Calculated properties

In experiments on CuCsBr3 (C2221), the volume is 30.98 Å³/atom (diffraction). CuCsBr3 (#194) was studied in PBEsol (remark: doubtful), where its average volume per atom equals 29 Å³ per atom.